| Compound | Space group | Case | Theory | Remark | Result | observed |
|---|---|---|---|---|---|---|
| D019 Fe3Ga | P63/mmc | -1.6% biaxial strain in the (10-10) plane | PBEsol | - | net spin moment 1.5 μ_B/atom | - |
| Sc$_{4}$As$_{3}$Se | Pm$\bar{3}$m, #221 | - | PBEsol | - | electron-phonon resistivity at 300 K 18 μΩ cm | - |
| Zn$_{2}$NH | R$\bar{3}$m, #166 | - | r²SCAN | - | density of electronic states g(E) within roughly 0.2 eV on either side of the Fermi level 0.116 states/eV per atom | - |
| NaBrF$_{2}$ | P6$_{3}$/mmc, #194 | at 4 GPa | DD-RSH-CAM | - | calculated electronic band gap 5.5 eV | - |
| ordered Cs$_{0.5}$K$_{0.5}$H | R3m, #160 | - | HSE06 | - | calculated electronic band gap 3.7 eV | - |
| PdPtAu$_{2}$Cu$_{2}$In$_{2}$ | C222, #21 | - | WC | - | calculated electronic band gap 0.0 eV | - |
| SrSnO2 | Pmmn | - | BEEF-vdW | doubtful | harmonic average of the effective mass of holes over crystal directions 1.994 m0 | - |
| Na3LiBe2S4 | Cm | - | PBEsol | - | static relative permittivity 12 | - |
| α-CO | P213 | at 0.5 GPa | PET-OMat-S+D3(BJ) (machine-learned potential) | without LO-TO splitting | highest phonon wavenumber at q = 0 (without LO–TO splitting) 2136 cm⁻¹ | CO (P213) at ambient pressure: highest zone-centre phonon 2139 cm⁻¹ (Raman scattering) |
| B1 YN | - | +1.5% biaxial strain in the (001) plane | WC | doubtful: the gap is so narrow that the bands may be crossed or inverted | calculated electronic band gap 0.0 eV | unstrained YN (Fm-3m): band gap 1.5 eV |
| SrTa$_{2}$O$_{6}$ | C2/m, #12 | - | G0W0+BSE | - | lowest direct exciton binding energy 1.317 eV; E$_{X}$ (lowest bright state) 5.534 eV; refractive index at 589 nm including excitonic effects 1.934 | - |
| NbMoSi$_{4}$C$_{6}$ | Pmm2, #25 | - | r²SCAN | - | density of electronic states g(E) within roughly 0.4 eV on either side of the Fermi level 0.274 states/eV per atom | - |
| CaAuHg$_{3}$ | I4mm, #107 | on the lattice of CaAuZn3 | r²SCAN | without LO-TO splitting | highest phonon wavenumber at q = 0 (without LO–TO splitting) 264 cm⁻¹ | - |
| Hg4SSe3 | P3m1 | - | PBEsol | - | bulk modulus B$_{0}$ 53 GPa | - |
| Rb$_{2}$SeBr$_{4}$ | I4/mmm, #139 | +2% biaxial strain in the (110) plane | evGW0@r2SCAN | - | calculated minimum direct band gap 4.582 eV | - |
| Ga$_{4}$NP$_{2}$As | I$\bar{4}$2m, #121 | +5.4% shear strain between [110] and [001] | MS0 | - | E$_{strain}$ 12.90 meV/atom; τ$_{shear}$ 4.253 GPa | - |